DFT results

formula	symmetry	method	result	measured
α-SnO	-	DFT (PBE)	calculated band gap 0.5 eV	band gap 0.7 eV (indirect, approximate)
Ra$_{3}$BaGe$_{2}$	P2$_{1}$/m, No. 11	r²SCAN+rVV10	magnetic moment per atom 0.0 μB per atom	-
Ni$_{3}$Cr$_{2}$O$_{8}$	R$\bar{3}$m, No. 166	r²SCAN+U	crystal density 4.96 g/cm³; electronic DOS g(E$_{F}$) 0.201 per eV per atom	-
ZrNbMoB$_{6}$	R$\bar{3}$m, No. 166	DFT (PBE)	mean atomic volume 10 Å^3/atom	-
cristobalite-like BPO$_{4}$	-	r²SCAN+rVV10	mean atomic volume 10 Å^3/atom	volume 10.38 Å³/atom (diffraction)
CrTiF6	P-1	r²SCAN+U	crystal density 3.55 g/cm³; energy above the lowest-energy combination of other phases -2 meV/atom	-
Rb2MgCl4	I4/mmm	r²SCAN0	mean atomic volume 29 Å^3/atom	-
TiIrAl	Pnma, No. 62	r2SCAN meta-GGA	mean atomic volume 15 Å^3/atom	-